Simulation summary

| Compound | Space group | Case | lab value | Theory | Remark | Result |
|---|---|---|---|---|---|---|
| ZrGeTe | P4/nmm | - | - | MS0 | - | formation energy per atom -0.87 eV/atom |
| zirconium triselenide | P2_1/m, no. 11 | -1% axial strain in the [010] direction | ZrSe3 (P21/m): a = 5.415, b = 3.753, c = 9.473 Å (295 K, powder X-ray diffraction, on the paper's own axes) | r2SCAN+D3(BJ) | - | length of lattice vector a 5.436 angstrom; cell length b 3.721 angstrom; unit-cell edge length c 9.507 angstrom; volumetric mass density 5.714 g/cm3; mean distance to the closest neighbouring atom 2.536 angstrom; shortest Se–X distance (X in the first shell) 2.346 angstrom |
| AuTiZr | Imma, no. 74 | - | - | r2SCAN meta-GGA | - | DOS near E_F (about ±0.2 eV) 1.244 states/eV per atom; unscreened plasma energy averaged over polarisation directions 3.543 eV; (ρλ)_avg over directions 10.89 10⁻¹⁶ Ω m² |
| Mo2CoP | Amm2 | - | - | r2SCAN meta-GGA | - | average volume per atom 13.2 Å³/atom |
| Sn2ZrS5Se | P3m1, no. 156 | - | - | LDA (VWN) | - | theoretical band gap E_g 0.60 eV |
| Cd3S2Se | Pmn2_1, no. 31 | - | - | B1WC | - | theoretical band gap E_g 1.64 eV |
| Au3Mg | I4/mmm, no. 139 | - | - | r2SCAN+SOC | - | formation energy per atom -0.41 eV/atom |
| SnNi6As | P4/mmm, no. 123 | - | - | PET-OMat-S (machine-learned potential) | - | isotropic shear modulus μ (Hill approximation) 66.22 GPa; VRH-averaged elastic modulus E 176.2 GPa; elastic tensor component C11 238.4 GPa; elastic tensor component C12 137.0 GPa; elastic tensor component C13 141.5 GPa; elastic tensor component C33 241.4 GPa |
| Ti2Hf2O | P4/mmm, no. 123 | - | - | HSE06 hybrid DFT | - | average volume per atom 16.1 Å³/atom |
| ZrKCs2OH5 | I4mm, no. 107 | -1% axial strain in the [100] direction | - | r2SCAN meta-GGA | without LO-TO splitting | ω_max(Γ) 1469 cm⁻¹ |
| SnCdNa2Se2S2 | C2, no. 5 | - | - | MACE-MPA-0 (machine-learned potential) | - | isotropic shear modulus μ (Hill approximation) 8.12 GPa; VRH-averaged elastic modulus E 22.13 GPa; max. Γ phonon freq. (computed cell) 304.2 cm⁻¹; mixing energy relative to Na2CdSnS4 and Na2CdSnSe4 in the I-4 structure 0.596 meV/atom; VRH Poisson's ratio 0.363; longitudinal sound speed in the polycrystalline material 3.281 km s⁻¹ |
| SnHfZr | P4/nmm, no. 129 | - | - | PET-MAD-S 1.6 (machine-learned potential) | - | bulk modulus B_0 105 GPa |
| chalcopyrite cadmium tin arsenide | I-42d, no. 122 | +3% axial strain in the [110] direction | - | DFT (PBEsol) | - | strain-induced change in total energy 4.937 meV/atom; uniaxial tensile stress (negative in compression) 1.866 GPa |
| ZrY2MgN4 | I-42m, no. 121 | - | - | PBE0 | - | bulk modulus B_0 121 GPa |
| Zr2CuAs3 | P-4m2, no. 115 | - | - | PET-OMat-S (machine-learned potential) | without LO-TO splitting | ω_max(Γ) 227 cm⁻¹ |
| Sc2PBi | P6_3/mmc, no. 194 | external pressure of 1 GPa | - | MACE-MPA-0 (machine-learned potential) | without LO-TO splitting | ω_max(Γ) 327 cm⁻¹ |
| WRb3O3F3 | R3, no. 146 | strained +3% in shear between [1-100] and [11-20] | - | r2SCAN meta-GGA | - | strain-induced change in total energy 0.613 meV/atom; shear component of the stress tensor 0.342 GPa |
| PtMgTe | F-43m, no. 216 | - | - | PET-MAD-S 1.6 (machine-learned potential) | - | average volume per atom 21.6 Å³/atom |
| Pt2Mo-type Ni2V | - | -1.6% isotropic strain within the (001) plane | unstrained Ni2V (Immm): volume 11.57 Å³/atom (diffraction) | HSE06 hybrid DFT | - | average volume per atom 10.8 Å³/atom |
| In2AlGaAs2PSb | Pm, no. 6 | - | - | r2SCAN meta-GGA | - | formation energy per atom -0.35 eV/atom |
| zinc-blende CdS | F-43m | +2.4% uniaxial strain along [111] | - | DFT-LDA | - | strain-induced change in total energy 2.995 meV/atom; uniaxial tensile stress (negative in compression) 1.795 GPa |
| SnGe2 | I4_1/amd, no. 141 | - | - | PET-MAD-S 1.6 (machine-learned potential) | - | formation energy per atom 0.04 eV/atom |
| gallium | R-3m, no. 166 | external pressure of 2 GPa | - | PET-OMat-S (machine-learned potential) | - | lowest ω_opt(Γ) (< 0 if imaginary) 53.82 cm⁻¹ |
| In3Zr | I4/mmm, no. 139 | +2.4% isotropic strain within the (001) plane | - | HSE06 hybrid DFT | without LO-TO splitting | ω_max(Γ) 164 cm⁻¹ |